{"formula": "orthorhombic Ca2CdAsSb", "sg": "Cmc21", "xc": "hybrid DFT (HSE06)", "theoretical max. energy gap near EF [eV]": 1.324, "theoretical electronic gap between occupied and empty levels [eV]": 1.324}
{"formula": "monoclinic Cu2InAlS2Se2", "sg": "C2", "xc": "HSE12s", "theoretical max. energy gap near EF [eV]": 1.956, "theoretical electronic gap between occupied and empty levels [eV]": 1.956}
{"formula": "tetragonal GeS2", "sg": "I-42d", "case": "Re-on-Ge substitution (ReGe), 1 in 10", "experiment": "undoped GeS2 (amorphous): optical gap = 3.07 eV (298 K, Tauc gap)", "xc": "hybrid DFT (HSE06)", "remark": "doubtful", "theoretical max. energy gap near EF [eV]": 1.597}
{"formula": "stannite Cu2CdSnS4", "sg": "I-42m", "case": "Co-on-Sn substitution (CoSn), 1 in 4", "experiment": "undoped Cu2CdSnS4 (tetragonal, I-42m): band gap = 1.39 eV", "xc": "HSE12s", "remark": "doubtful: the moment doesn't fit the electron count, so bands are partly filled on this k-mesh", "theoretical max. energy gap near EF [eV]": 1.262, "theoretical electronic gap between occupied and empty levels [eV]": 0.000, "M_tot per cell [Bohr magnetons]": 2.75, "maximum site-projected spin moment [Bohr magnetons]": 2.540}
{"formula": "monoclinic YScTl2Te4", "sg": "P2/m", "xc": "hybrid DFT (HSE06)", "theoretical max. energy gap near EF [eV]": 0.801, "theoretical electronic gap between occupied and empty levels [eV]": 0.801}
{"formula": "chalcopyrite CuAlSe2", "sg": "I-42d", "experiment": "band gap = 2.6 eV", "xc": "DD-RSH-CAM", "theoretical max. energy gap near EF [eV]": 2.757, "theoretical electronic gap between occupied and empty levels [eV]": 2.757}
{"formula": "rhombohedral Sn3Si4Ge7", "sg": "R3", "case": "neutral Si vacancy defect (VSi) (site 1 of 2), 28-atom cell", "xc": "hybrid DFT (HSE06)", "theoretical max. energy gap near EF [eV]": 0.231, "theoretical electronic gap between occupied and empty levels [eV]": 0.000}
{"formula": "CaF2", "sg": "Fm-3m", "case": "Cr substituting for Ca, 1 in 8", "experiment": "undoped CaF2 (Fm-3m): band gap = 12.0 eV", "xc": "DD-r2SCANH", "theoretical max. energy gap near EF [eV]": 8.610, "theoretical electronic gap between occupied and empty levels [eV]": 8.610, "M_tot per cell [Bohr magnetons]": 4, "maximum site-projected spin moment [Bohr magnetons]": 3.504}
{"formula": "monoclinic In4AlP3As2", "sg": "Cm", "case": "Si-on-As substitution (SiAs), 1 in 6", "xc": "hybrid DFT (HSE06)", "theoretical max. energy gap near EF [eV]": 1.099, "theoretical electronic gap between occupied and empty levels [eV]": 0.000}
{"formula": "monoclinic Sc5Al3N8", "sg": "P2/m", "xc": "HISS", "theoretical max. energy gap near EF [eV]": 2.100, "theoretical electronic gap between occupied and empty levels [eV]": 2.100}
{"formula": "monoclinic Sc3GaAl4N8", "sg": "Cm", "xc": "hybrid DFT (HSE06)", "theoretical max. energy gap near EF [eV]": 4.381, "theoretical electronic gap between occupied and empty levels [eV]": 4.381}
{"formula": "BaTiF5", "sg": "C2/c", "xc": "B1WC", "theoretical max. energy gap near EF [eV]": 4.759, "theoretical electronic gap between occupied and empty levels [eV]": 2.532, "maximum site-projected spin moment [Bohr magnetons]": 0.903}
{"formula": "CuGaW2O8", "sg": "C2/c", "xc": "DD-RSH-CAM", "theoretical max. energy gap near EF [eV]": 2.562, "theoretical electronic gap between occupied and empty levels [eV]": 2.562}
{"formula": "orthorhombic Zn2InPN4", "sg": "Pmn21", "case": "Hg-on-Zn substitution (HgZn), 1 in 8", "xc": "r2SCAN+rVV10", "theoretical max. energy gap near EF [eV]": 1.442, "theoretical electronic gap between occupied and empty levels [eV]": 1.442}
{"formula": "triclinic TeSe3O", "sg": "P1", "xc": "CAM-B3LYP", "theoretical max. energy gap near EF [eV]": 4.667, "theoretical electronic gap between occupied and empty levels [eV]": 4.667}
{"formula": "tetragonal Ba2CdWO6", "sg": "I4/m", "case": "Sr-on-Ba substitution (SrBa), 1 in 6", "xc": "hybrid DFT (HSE06)", "theoretical max. energy gap near EF [eV]": 4.717, "theoretical electronic gap between occupied and empty levels [eV]": 4.717}